ferroelectric LiNbO3 in R3c was studied in DD-r2SCANH with spin-orbit coupling, where its calculated electronic band gap equals 5.7 eV. Measurements on LiNbO3 (R3c) find an optical gap of 3.81 eV (optical absorption).

Within rev-vdW-DF2, InSiSe3 in R-3 is found to have a calculated electronic band gap of 0.7 eV.

beta-ZnP2 in P21/c was studied in DFT (r2SCAN), where its calculated electronic band gap equals 1.0 eV. Experimentally, it has a band gap of 1.6 eV (beta, monoclinic, exciton optical spectroscopy).

triclinic Cs3O4 in P-1 was studied in hybrid DFT (HSE06), where its calculated electronic band gap equals 0.0 eV.